First-principles data

Compound	Symmetry	System	observed	Method	Remark	Result
half-Heusler lanthanum platinum bismuthide	F4̄3m, #216	-	-	PET-OMat-S (machine-learned potential)	-	Voigt–Reuss–Hill shear modulus 34.63 GPa; Young's modulus (Voigt–Reuss–Hill average) 90.50 GPa; elastic tensor component C11 136.8 GPa; elastic tensor component C12 48.58 GPa; elastic tensor component C44 29.44 GPa; Poisson's ratio from the Hill-averaged bulk and shear moduli 0.307
KLaNb2O6	P4/mmm	-	-	MACE-MPA-0 (machine-learned potential)	-	Voigt–Reuss–Hill shear modulus 65.32 GPa; Young's modulus (Voigt–Reuss–Hill average) 174.4 GPa; elastic tensor component C11 311.3 GPa; elastic tensor component C12 99.52 GPa; elastic tensor component C13 106.6 GPa; elastic tensor component C33 338.1 GPa
cadmium metastannate	R32, #155	-	-	SevenNet-l3i5+D3(BJ) (machine-learned potential)	-	Voigt–Reuss–Hill shear modulus 44.04 GPa; Young's modulus (Voigt–Reuss–Hill average) 120.0 GPa; elastic tensor component C11 224.5 GPa; elastic tensor component C12 143.1 GPa; elastic tensor component C13 98.26 GPa; elastic tensor component C33 193.5 GPa
rutile tin(IV) oxide	P4₂/mnm, #136	-	shear modulus 101.8 GPa (cassiterite (rutile structure), 298 K, isotropic average), Young's modulus 262 GPa (single crystal, Voigt-Reuss-Hill average of ultrasonic elastic constants), C11 261.7 GPa (cassiterite (rutile structure), 298 K), C13 155.5 GPa (cassiterite (rutile structure), 298 K), C33 449.6 GPa (cassiterite (rutile structure), 298 K)	DFT-PBEsol	-	Voigt–Reuss–Hill shear modulus 87.76 GPa; Young's modulus (Voigt–Reuss–Hill average) 228.2 GPa; elastic tensor component C11 228.6 GPa; elastic tensor component C13 142.8 GPa; elastic tensor component C33 402.8 GPa
Sr₂AsF	P4/mmm, #123	-	-	DFT (LDA)	doubtful	Voigt–Reuss–Hill shear modulus 34.12 GPa; Young's modulus (Voigt–Reuss–Hill average) 84.28 GPa; elastic tensor component C11 120.1 GPa; elastic tensor component C12 46.28 GPa; elastic tensor component C13 12.60 GPa; elastic tensor component C33 102.1 GPa
NbVCN	P3m1, #156	-	-	PET-OMAD-S (machine-learned potential)	-	Voigt–Reuss–Hill shear modulus 177.4 GPa; Young's modulus (Voigt–Reuss–Hill average) 442.2 GPa; elastic tensor component C11 501.9 GPa; elastic tensor component C12 154.5 GPa; elastic tensor component C13 160.6 GPa; elastic tensor component C33 687.8 GPa
SnNi₂Ag	Pmm2, #25	-	-	MACE-MPA-0 (machine-learned potential)	-	Voigt–Reuss–Hill shear modulus 32.72 GPa; Young's modulus (Voigt–Reuss–Hill average) 89.88 GPa; Poisson's ratio from the Hill-averaged bulk and shear moduli 0.373; longitudinal acoustic velocity (polycrystalline average) 4.119 km s⁻¹; transverse elastic wave velocity in the polycrystal 1.852 km s⁻¹; Debye temperature Θ_D from the average sound velocity 252.4 K
Ga₅PAs₃Sb	R3m, #160	-	-	SevenNet-l3i5 (machine-learned potential)	-	Voigt–Reuss–Hill shear modulus 28.93 GPa; Young's modulus (Voigt–Reuss–Hill average) 74.81 GPa; elastic tensor component C11 103.8 GPa; elastic tensor component C12 42.61 GPa; elastic tensor component C13 36.17 GPa; elastic tensor component C33 104.5 GPa
CSi₇	P4̄m2, #115	-	-	DFT-PBE	doubtful: the k-mesh, or the interpolation on it, may be too coarse	Voigt–Reuss–Hill shear modulus 55.44 GPa; Young's modulus (Voigt–Reuss–Hill average) 140.6 GPa; elastic tensor component C11 149.5 GPa; elastic tensor component C12 85.16 GPa; Poisson's ratio from the Hill-averaged bulk and shear moduli 0.268; Vickers hardness (empirical model) 8.371 GPa
Cd2ZnF6	P-3m1	-	-	SevenNet-l3i5 (machine-learned potential)	-	Voigt–Reuss–Hill shear modulus 18.93 GPa; Young's modulus (Voigt–Reuss–Hill average) 53.22 GPa; elastic tensor component C11 112.8 GPa; elastic tensor component C12 79.57 GPa; elastic tensor component C13 85.85 GPa; elastic tensor component C33 124.6 GPa
Ag2ZnSnS4	I-4	-	-	DFT-PBEsol	-	Voigt–Reuss–Hill shear modulus 18.61 GPa; Young's modulus (Voigt–Reuss–Hill average) 51.06 GPa; ΔE (vs. Pmn21 phase) -11.06 meV/atom; Poisson's ratio from the Hill-averaged bulk and shear moduli 0.372; longitudinal acoustic velocity (polycrystalline average) 4.304 km s⁻¹
Au₂K₃Rb₃O₂	P4̄m2, #115	-	-	SevenNet-l3i5 (machine-learned potential)	-	Voigt–Reuss–Hill shear modulus 9.80 GPa; Young's modulus (Voigt–Reuss–Hill average) 24.85 GPa; elastic tensor component C11 35.59 GPa; elastic tensor component C12 9.16 GPa; elastic tensor component C13 8.91 GPa; elastic tensor component C33 35.42 GPa
Al₈NiCuW₂	P4/mmm, #123	-	-	SevenNet-l3i5 (machine-learned potential)	-	Voigt–Reuss–Hill shear modulus 49.69 GPa; Young's modulus (Voigt–Reuss–Hill average) 130.2 GPa; elastic tensor component C11 146.4 GPa; elastic tensor component C12 108.5 GPa; elastic tensor component C13 79.23 GPa; elastic tensor component C33 204.2 GPa
Al₉NbTaTi	Fmm2, #42	-	-	MACE-MPA-0 (machine-learned potential)	-	Voigt–Reuss–Hill shear modulus 106.1 GPa; Young's modulus (Voigt–Reuss–Hill average) 257.6 GPa
In5Al3P4As4	Cm	-	-	SevenNet-l3i5+D3(BJ) (machine-learned potential)	-	Voigt–Reuss–Hill shear modulus 30.02 GPa; Young's modulus (Voigt–Reuss–Hill average) 77.51 GPa; Poisson's ratio from the Hill-averaged bulk and shear moduli 0.291; Vickers hardness (empirical model) 4.533 GPa; longitudinal acoustic velocity (polycrystalline average) 4.745 km s⁻¹; transverse elastic wave velocity in the polycrystal 2.576 km s⁻¹
GaAlO₃	R3c, #161	-	-	DFT-PBEsol	-	Voigt–Reuss–Hill shear modulus 122.9 GPa; Young's modulus (Voigt–Reuss–Hill average) 312.8 GPa; elastic tensor component C11 425.9 GPa; elastic tensor component C12 168.2 GPa; elastic tensor component C13 122.7 GPa
GeSi5	P3m1	-	-	DFT-PBEsol	-	Voigt–Reuss–Hill shear modulus 60.42 GPa; Young's modulus (Voigt–Reuss–Hill average) 148.0 GPa; elastic tensor component C11 178.1 GPa; elastic tensor component C12 50.39 GPa; elastic tensor component C13 40.98 GPa
Sn₂LaKSe₆	P4/mmm, #123	-	-	PET-OMat-S (machine-learned potential)	-	Voigt–Reuss–Hill shear modulus 7.62 GPa; Young's modulus (Voigt–Reuss–Hill average) 21.57 GPa; elastic tensor component C11 50.23 GPa; elastic tensor component C12 48.39 GPa; elastic tensor component C13 28.55 GPa; elastic tensor component C33 75.06 GPa
SnCd₃S₂Te₂	P4/mmm, #123	-	-	PET-OMat-S (machine-learned potential)	-	Voigt–Reuss–Hill shear modulus 21.89 GPa; Young's modulus (Voigt–Reuss–Hill average) 57.32 GPa; elastic tensor component C11 87.71 GPa; elastic tensor component C12 39.17 GPa; elastic tensor component C13 33.13 GPa; elastic tensor component C33 69.19 GPa
ZrMoN2	R-3m	-	-	SevenNet-l3i5 (machine-learned potential)	-	Voigt–Reuss–Hill shear modulus 64.12 GPa; Young's modulus (Voigt–Reuss–Hill average) 178.3 GPa; elastic tensor component C11 393.4 GPa; elastic tensor component C12 270.6 GPa; elastic tensor component C13 224.7 GPa; elastic tensor component C33 284.3 GPa
Zn₃Cu₂O₅	Imm2, #44	-	-	SevenNet-l3i5 (machine-learned potential)	-	Voigt–Reuss–Hill shear modulus 19.84 GPa; Young's modulus (Voigt–Reuss–Hill average) 56.54 GPa; Poisson's ratio from the Hill-averaged bulk and shear moduli 0.425; longitudinal acoustic velocity (polycrystalline average) 5.247 km s⁻¹; transverse elastic wave velocity in the polycrystal 1.900 km s⁻¹; Debye temperature Θ_D from the average sound velocity 279.2 K
h-scandium(III) nitride	P6₃/mmc, #194	initially P63/mmc	-	DFT-PBE	-	Voigt–Reuss–Hill shear modulus 69.82 GPa; Young's modulus (Voigt–Reuss–Hill average) 183.0 GPa; elastic tensor component C11 215.9 GPa; elastic tensor component C12 159.6 GPa; elastic tensor component C13 89.11 GPa
MgCaAsI	Pmm2, #25	-	-	DFT-PBE	-	Voigt–Reuss–Hill shear modulus 4.52 GPa; Young's modulus (Voigt–Reuss–Hill average) 12.75 GPa; Poisson's ratio from the Hill-averaged bulk and shear moduli 0.410; longitudinal acoustic velocity (polycrystalline average) 3.165 km s⁻¹; transverse elastic wave velocity in the polycrystal 1.235 km s⁻¹
AlRhCu2	P4/mmm	-	-	SevenNet-l3i5 (machine-learned potential)	-	Voigt–Reuss–Hill shear modulus 45.82 GPa; Young's modulus (Voigt–Reuss–Hill average) 125.2 GPa; Poisson's ratio from the Hill-averaged bulk and shear moduli 0.367; longitudinal acoustic velocity (polycrystalline average) 5.164 km s⁻¹; transverse elastic wave velocity in the polycrystal 2.370 km s⁻¹; Debye temperature Θ_D from the average sound velocity 337.5 K
ZnMgO₂	R3̄m, #166	-	-	MACE-MPA-0 (machine-learned potential)	-	Voigt–Reuss–Hill shear modulus 76.31 GPa; Young's modulus (Voigt–Reuss–Hill average) 197.6 GPa; ΔE (vs. Pmn21 phase) 34.44 meV/atom
Cu2InAlO4	P312	-	-	SevenNet-l3i5 (machine-learned potential)	-	Voigt–Reuss–Hill shear modulus 52.62 GPa; Young's modulus (Voigt–Reuss–Hill average) 141.4 GPa; largest normal-mode wavenumber at the simulation cell's Brillouin-zone center 730.6 1/cm; E − E(P3̄m1 ordering) -51.84 meV/atom
GaIn₃As₄	P3m1, #156	-	-	DFT-PBEsol	-	Voigt–Reuss–Hill shear modulus 27.57 GPa; Young's modulus (Voigt–Reuss–Hill average) 71.33 GPa; elastic tensor component C11 95.73 GPa; elastic tensor component C12 42.41 GPa; elastic tensor component C13 31.06 GPa; elastic tensor component C33 118.2 GPa
Cd₄SSe₂Te	Pm, #6	-	-	DFT-PBEsol	-	Voigt–Reuss–Hill shear modulus 14.58 GPa; Young's modulus (Voigt–Reuss–Hill average) 39.89 GPa; Poisson's ratio from the Hill-averaged bulk and shear moduli 0.368; longitudinal acoustic velocity (polycrystalline average) 3.548 km s⁻¹; transverse elastic wave velocity in the polycrystal 1.622 km s⁻¹
titanium(IV) carbide	Fm3̄m, #225	using the HfC cell parameters	unstrained TiC (cubic, Fm-3m): shear modulus 182 GPa (polycrystal, 293 K), Young's modulus 460 GPa (ceramic, approximate); unstrained TiC (rock salt, Fm-3m): Poisson's ratio 0.182	MACE-MPA-0 (machine-learned potential)	-	Voigt–Reuss–Hill shear modulus 121.3 GPa; Young's modulus (Voigt–Reuss–Hill average) 266.3 GPa; elastic tensor component C11 229.7 GPa; elastic tensor component C12 50.80 GPa; elastic tensor component C44 148.8 GPa; Poisson's ratio from the Hill-averaged bulk and shear moduli 0.098
Co₂Sr	Fd3̄m, #227	-	-	PET-OMat-S (machine-learned potential)	-	Voigt–Reuss–Hill shear modulus 16.31 GPa; Young's modulus (Voigt–Reuss–Hill average) 45.29 GPa; elastic tensor component C11 86.89 GPa; elastic tensor component C12 58.26 GPa; elastic tensor component C44 17.79 GPa; Poisson's ratio from the Hill-averaged bulk and shear moduli 0.389
Al₄ZnCdO₈	F4̄3m, #216	-	-	MACE-MPA-0 (machine-learned potential)	-	Voigt–Reuss–Hill shear modulus 75.27 GPa; Young's modulus (Voigt–Reuss–Hill average) 197.5 GPa; elastic tensor component C11 231.1 GPa; elastic tensor component C12 146.6 GPa; elastic tensor component C44 110.8 GPa
HfNb3O8	Pmmm	-	-	MACE-MPA-0 (machine-learned potential)	-	Voigt–Reuss–Hill shear modulus 71.66 GPa; Young's modulus (Voigt–Reuss–Hill average) 193.7 GPa; Poisson's ratio from the Hill-averaged bulk and shear moduli 0.352; longitudinal acoustic velocity (polycrystalline average) 6.933 km s⁻¹; transverse elastic wave velocity in the polycrystal 3.317 km s⁻¹; Debye temperature Θ_D from the average sound velocity 479.4 K